{"formula": "tetragonal Br1 La1 Te1", "sg": "P4/nmm, tetragonal", "xc": "DFT-HSE06", "calculated band gap E_g [eV]": 1.18}
{"formula": "cubic In1 P1 Sn1", "sg": "F-43m, cubic", "xc": "MS-B86bl", "calculated band gap E_g [eV]": 0.00}
{"formula": "tetragonal Mg1 O2 Zn1", "sg": "P4/nmm, tetragonal", "case": "(4+4) SL", "xc": "DFT-HSE06", "calculated band gap E_g [eV]": 3.43, "expt.": "Mg1 O2 Zn1 (alloy, P63mc): band gap = 4.5 eV (film)"}
{"formula": "hexagonal Al3 Ca3 In2 Zn1", "sg": "P-62m, hexagonal", "xc": "HSEsol", "calculated band gap E_g [eV]": 0.00}
{"formula": "tetragonal Ge1 S5 Sr4", "sg": "I4, tetragonal", "case": "under 1 GPa pressure", "xc": "HSE12s", "calculated band gap E_g [eV]": 3.04}
{"formula": "rhombohedral Cs2 O8 Pb1 S2", "sg": "R-3m, rhombohedral", "xc": "RS-DDH", "calculated band gap E_g [eV]": 7.36}
{"formula": "orthorhombic Hf1 Pt4 Ta1", "sg": "Pmmm, orthorhombic", "xc": "rev-vdW-DF2", "calculated band gap E_g [eV]": 0.00}
{"formula": "InGaZnO4", "sg": "R3m", "case": "+0.75% uniaxial strain along [1-100]", "xc": "mBJ", "calculated band gap E_g [eV]": 2.90, "expt.": "unstrained InGaZnO4 (R-3m): band gap = 3.5 eV (single crystal)"}
{"formula": "hR24-WB3", "sg": "R-3m", "xc": "DFT-r2SCAN", "calculated band gap E_g [eV]": 0.00}
{"formula": "rhombohedral Ag1 Br1 Ca1 Se1", "sg": "R-3m, rhombohedral", "case": "at the lattice parameters of CaAgSeI", "xc": "DD-PBE0", "calculated band gap E_g [eV]": 3.19}
{"formula": "cubic Al3 Ga1 N4", "sg": "P-43m, cubic", "case": "(001) plane strained biaxially by +0.75%", "xc": "DFT-HSE06", "calculated band gap E_g [eV]": 4.56, "expt.": "Al0.75Ga0.25N (alloy, wurtzite, P63mc): band gap = 5.25 eV (film, 300 K, deep-UV photoluminescence)"}
{"formula": "tetragonal Co1 Ta2", "sg": "I4/mcm, tetragonal", "xc": "DFT-HSE06", "calculated band gap E_g [eV]": 0.00, "expt.": "band gap = 0 eV (C16, a metal, no gap)"}
{"formula": "Ru2AlSi2", "sg": "P-3m1", "case": "on the lattice of Co2AlSi2", "xc": "DFT-r2SCAN", "calculated band gap E_g [eV]": 0.00}
{"formula": "Sr2GeO4", "sg": "P21/m", "case": "at 2 GPa", "xc": "r2SCANh", "calculated band gap E_g [eV]": 5.39}
{"formula": "Rh3In4", "sg": "R-3m", "xc": "OFR2", "calculated band gap E_g [eV]": 0.00}
{"formula": "trigonal Ba3 Hf2 O9 Sn1", "sg": "P-3m1, trigonal", "case": "at the lattice parameters of Ba3Ti2SnO9", "xc": "DFT-PBEsol", "calculated band gap E_g [eV]": 4.59}